According to PBEsol, rhombohedral barium lanthanum ruthenium oxide Ba2LaRuO6 (R-3, rhombohedral) (uniaxial [1-100] strain of +1.6%, laterally clamped) has a largest on-site spin moment of 1.504 μ_B, a ΔE vs. the undeformed cell of 2.066 meV/atom and an axial stress under uniaxial loading (tensile positive) of 2.947 GPa. As measured, unstrained Ba2LaRuO6 (P-1) has an ordered moment of 1.96 μB (powder, for Ru, neutron diffraction).

At the HSE12 level, MnBAsO (Pmc21) (at 3 GPa) shows a largest on-site spin moment of 4.159 μ_B.

At the HSE06 level, trigonal cesium sodium vanadium iodide Cs2NaVI6 (P-3m1, trigonal) (+3% [1-100]/[0001] shear strain) shows a largest on-site spin moment of 1.996 μ_B.

According to r2SCAN+rVV10, C4H12Cl2CoN20 (P4nc) (at 4 GPa) has a largest on-site spin moment of 0.885 μ_B.

At the PBEsol level, tetragonal silver thallium cobalt chloride AgTlCoCl4 (I-4, tetragonal) (120° magnetic spiral) shows a largest on-site spin moment of 2.373 μ_B and a total energy relative to the calculation initialised with parallel magnetic moments of 2.433 meV per Co atom.

According to AM05+U, hexagonal neptunium chloride NpCl3 (P63/m, hexagonal) has a largest on-site spin moment of 4.042 μ_B.

At the r2SCAN level, PbMnWO6 (P312) (spins up-down-up-down) shows a largest on-site spin moment of 2.813 μ_B and an energy relative to the solution from a ferromagnetic initial guess of -0.929 meV per Mn atom.

According to r2SCAN+rVV10, monoclinic iron chloride FeCl2 (P21, monoclinic) (remark: not the ground state) has a largest on-site spin moment of 3.597 μ_B. In experiments on FeCl2 (hexagonal, R-3m), the ordered moment is 4.4 μB (for Fe, neutron diffraction).

According to r2SCAN, α-MnMoO4-type CrVO4 (C2/m) (at 3 GPa) has a largest on-site spin moment of 2.764 μ_B. In experiments on CrVO4 (Cmcm) at ambient pressure, the ordered moment is 2.1 μB (for Cr, 4.2 K).

At the PBEsol level, HNiOCl (Cm) (spins up-up-down) shows a largest on-site spin moment of 1.472 μ_B and a ΔE with respect to the FM-start solution of -12.38 meV per Ni atom.

According to r2SCAN+SOC, tetragonal Ba3NiN2O (P4/mmm, tetragonal) has a largest on-site spin moment of 1.024 μ_B and a maximum magnitude of the site-projected orbital moment of 0.018 μ_B.

At the r2SCAN+rVV10 level, triclinic C12H36Cl12O6S6Tc3 (P-1, triclinic) (at 3 GPa) shows a largest on-site spin moment of 2.182 μ_B.

At the PBEsol level, RbCr5S8 (C2/m) (+1.5% biaxial strain in the (001) plane) shows a largest on-site spin moment of 2.665 μ_B, a ΔE vs. the undeformed cell of 3.345 meV/atom and a mean in-plane stress σ∥ (positive = tensile) of 1.989 GPa.

According to PBEsol, trigonal sodium barium vanadium fluoride NaBaVF6 (P312, trigonal) (-0.5% (0001) biaxial strain) has a largest on-site spin moment of 1.797 μ_B, a ΔE vs. the undeformed cell of 0.378 meV/atom and a mean in-plane stress σ∥ (positive = tensile) of -0.318 GPa.

At the HSE12 level, Tl2CuMnCl6 (C2/m) (spins up-up-down) shows a largest on-site spin moment of 4.339 μ_B.

According to PBEsol, orthorhombic Rh-Co-Pt-Al compound RhCoPtAl (Pmmm, orthorhombic) (↑↑↓) has a largest on-site spin moment of 1.309 μ_B, a total energy relative to the calculation initialised with parallel magnetic moments of -14.91 meV per Co atom, an electronic DOS in a window of about ±0.4 eV centered on the Fermi energy of 1.219 states/eV per atom and a spin polarisation of the electronic states near the Fermi level of -13.56 %.

According to PBEsol+U+SOC, cubic neodymium vanadium oxide NdVO3 (Pm-3m, cubic) (remark: doubtful) has a largest on-site spin moment of 3.067 μ_B.

According to rVV10+SOC, tetragonal O (P41212, tetragonal) has a largest on-site spin moment of 0.810 μ_B and a maximum magnitude of the site-projected orbital moment of 0.001 μ_B.

According to HISS, triclinic Fe3As2O8 (P-1, triclinic) (+2% (001) biaxial strain, out-of-plane dimension fixed) has a largest on-site spin moment of 3.566 μ_B.

According to r2SCAN, hexagonal vanadium aluminum oxide VAlO3 (P63/mmc, hexagonal) (magnetic configuration: parallel) has a largest on-site spin moment of 1.869 μ_B.

According to SCAN, tetragonal magnesium vanadium oxide MgV2O4 (I41/amd, tetragonal) (at 5 GPa) has a largest on-site spin moment of 1.742 μ_B. In experiments on MgV2O4 (I41/amd) at ambient pressure, the ordered moment is 0.7 μB (for V, neutron diffraction).

At the MS2 level, rhombohedral SrBiFeSnO6 (R3, rhombohedral) (lattice fixed to that of SrBiFeTiO6) shows a largest on-site spin moment of 0.972 μ_B.

At the HSE06 level, rhombohedral Pr2SeH4 (R-3m, rhombohedral) shows a largest on-site spin moment of 1.897 μ_B.

At the PBEsol+SOC level, monoclinic CmS2 (P21/m, monoclinic) (under uniaxial strain of -1.6% in the [001] direction) shows a largest on-site spin moment of 6.339 μ_B and a maximum magnitude of the site-projected orbital moment of 0.088 μ_B.